crystal, space group, system, theory, remark, result, expt.
TaTiN2, #187, at a pressure of 4 GPa, r2SCAN+rVV10, -, electronic DOS in a window of about ±0.2 eV centered on the Fermi energy 0.429 states/eV per atom; ⟨vF⟩ 3.872 10⁵ m/s, -
Ta2ZrSi2Ge, #65, at a pressure of 15 GPa, DFT (PBE), -, cell volume per atom 15.6 Å3/atom, -
Ni6PtFe, #25, biaxially strained by +1% in the (001) plane, DFT (PBEsol), -, calculated band gap Eg 0.00 eV, -
MgMn5O8, C2, -, DFT (r2SCAN), -, net magnetization 0.36 μ_B/atom, -
RuHfLaKO6, #216, -, vdW-DF-cx, -, net magnetization 0.19 μ_B/atom, -
NiKCsF6, #216, -, SCAN, -, heat of formation -2.49 eV per atom, -
ordered MoS1.5Se0.5, #156, under uniaxial strain of +1% in the [1-100] direction, GFN1-xTB (tight binding), doubtful: it relaxed to a cell whose proportions differ from the given one's by over 8%, calculated band gap Eg 0.70 eV, "MoS1.5Se0.5 (alloy, P63/mmc): optical gap = 1.79 eV (1 layer, photoluminescence)"
LiBaMnF6, Cc, -, PBE+U, -, heat of formation -3.38 eV per atom, -
ScSi2NbO8, #119, -, MACE-MPA-0 (machine-learned potential), -, bulk modulus 199 GPa, -
NiCo, #74, -, DFT (PBEsol), -, crystal density 9.432 g/cm³; average nearest-neighbor distance 2.443 angstrom; cell length a 4.901 angstrom; lattice constant b 6.885 angstrom; lattice constant c 4.910 angstrom, -
CuAu-ordered In0.5Ga0.5P, #115, -, DFT (PBE), -, cell volume per atom 23.7 Å3/atom, -
PtCoW2P2, #31, -, DFT (PBE), -, cell volume per atom 13.5 Å3/atom, -